ordered ZnSe0.5Te0.5 (space group P3m1) | Stillinger-Weber (force field) | G_H: 32.72 GPa | E_VRH: 86.15 GPa | energy per atom referenced to the P-4m2 structure: 7.89 meV atom⁻¹ | ν_H: 0.316 | longitudinal sound speed in the polycrystalline material: 4.722 km s⁻¹ | transverse wave speed c_T in a polycrystalline solid: 2.448 km s⁻¹
wurtzite ZnS (space group P63mc) | optB88-vdW | average volume per atom: 20.5 A^3/atom; vs expt.: volume 19.81 Å³/atom (diffraction)
Ga2InN3 (space group P3m1) | PET-OMat-S+D3(BJ) (machine-learned potential) | average volume per atom: 12.9 A^3/atom
As2Ga2In3Sb3 (space group Cm) | SevenNet-l3i5 (machine-learned potential) | average volume per atom: 31.0 A^3/atom
CrNaO2 (space group R-3m), under an applied pressure of 10 GPa | vdW-DF-cx | net spin moment: 0.75 Bohr magnetons per atom
InN4Sc2Y (space group P2/m), under +1.5% shear between [100] and [010] | hybrid DFT (HSE06) | calculated E_g^dir: 1.849 eV
HfO6Sr2Ti (space group P4/mcc) | DFT-PBEsol | conduction-band effective mass: 0.86 m0
NbO6TaZr (space group P3m1) | BLYP | DOS near E_F (about ±0.2 eV): 0.809 states/eV per atom
alpha-quartz GeO2, (11-20) in-plane biaxial strain of +1.5% | PBE0@PBE | calculated bandgap energy: 5.77 eV; vs expt.: unstrained GeO2 (hexagonal, quartz type, P3121): band gap 6.6 eV
ordered Ge0.25Si0.75 (space group P3m1) | DFT (LDA) (remark: without LO-TO splitting) | ω_max(Γ): 502 cm^-1; vs expt.: Ge0.25Si0.75 (diamond-type random alloy, Fd-3m): highest zone-centre phonon 502 cm⁻¹ (film, 300 K, Raman scattering)
O4SiTi (space group Cmmm) | PBE0 | calculated E_g^dir: 3.421 eV
CoCu5Ni4 (space group P-6m2), -2.25% biaxial strain in (0001), no Poisson relaxation | EAM (force field) | E_strain: 14.28 meV atom⁻¹ | avg. in-plane stress (+ = tension): -9.667 GPa
GaN6Sc5 (space group C2/m) | DFT (r2SCAN) (remark: doubtful: it includes the strain energy of another functional's geometry) | heat of formation: -1.84 eV per atom
PtGe2 (space group P6/mmm) | AM05 (remark: doubtful: it includes the strain energy of another functional's geometry) | energy per atom referenced to the Pnnm structure: 580.3 meV atom⁻¹
corundum-type In2O3 (space group R-3c), (0001) in-plane biaxial strain of +1% | DFT-PBE | E_strain: 2.207 meV atom⁻¹ | avg. in-plane stress (+ = tension): 2.842 GPa
CNTi2 (space group P4/mmm), same cell size and shape as Zr2CN | DFT (r2SCAN) | DOS near E_F (about ±0.2 eV): 0.434 states/eV per atom | mean Fermi speed: 4.763 10⁵ m/s
ordered Si0.5Ge0.5 (space group R-3m) | DFT (LDA) | heat of formation: 0.02 eV per atom
MoSeTe (space group R3m), under +3% shear between [1-100] and [0001] | DFT (LDA) | orientationally averaged effective hole mass (harmonic average): 1.056 m0
TaZrC2 (space group R-3m) | DFT (r2SCAN) | average volume per atom: 12.0 A^3/atom
ZnSnAs2 (space group P-4m2) | PBE0 | calculated bandgap energy: 1.04 eV; vs expt.: ZnSnAs2 (chalcopyrite, I-42d): band gap 0.73 eV (at Γ)
Ge2Ni2Pt4Si (space group Amm2), (001) in-plane biaxial strain of -2% | DFT-PBEsol | DOS near E_F (about ±0.2 eV): 0.232 states/eV per atom | E_strain: 9.180 meV atom⁻¹ | avg. in-plane stress (+ = tension): -5.167 GPa
AlN3Sc2 (space group P-3m1) | DFT (r2SCAN) (remark: doubtful: it includes the strain energy of another functional's geometry) | heat of formation: -1.90 eV per atom
ScAsSe2Te, sheet, on the lattice of ScSbSe2Te | DFT-PBEsol (remark: doubtful) | E_vac − E_CBM: 4.66 eV
SeTe5Zn6 (space group P3m1) | HSE06@PBE | calculated E_g^dir: 1.596 eV
CoNi2Al3 (space group P4/mmm), +2% biaxial strain in the (001) plane | DFT-PBEsol | cell parameter a: 2.914 Å | length of lattice vector c: 16.76 Å | density: 6.000 g/cm3 | ⟨d_NN⟩: 2.484 Å | shortest Al–neighbor distance in the first coordination shell: 2.468 Å | maximum distance from Al to its first-shell neighbors: 2.914 Å
YMnGe2O7 (space group Cmme) | PBE+U | average volume per atom: 11.7 A^3/atom
CoGe2Pd3Si2 (space group Pm) | MACE-MPA-0 (machine-learned potential) | average volume per atom: 14.7 A^3/atom
Be2Ti (space group Fd-3m), under an applied pressure of 9 GPa | RPBE | average volume per atom: 10.6 A^3/atom
Ni2RuSi6 (space group P-3m1), (0001) in-plane biaxial strain of +2.4% | DFT (LDA) | calculated bandgap energy: 0.00 eV
ordered In0.5Al0.5N (space group P3m1) | DFT-PBE | average volume per atom: 13.3 A^3/atom
2H-Se2W, (0001) in-plane biaxial strain of +1% | PET-OMat-S+D3(BJ) (machine-learned potential) (remark: without LO-TO splitting) | ω_max(Γ): 303 cm^-1; vs expt.: unstrained Se2W (P63/mmc): highest zone-centre phonon 310 cm⁻¹ (resonant Raman scattering)
MgS6Zn5 (space group P3m1) | DFT-PBEsol | cell parameter a: 3.811 Å | length of lattice vector c: 18.80 Å | density: 3.817 g/cm3 | ⟨d_NN⟩: 2.327 Å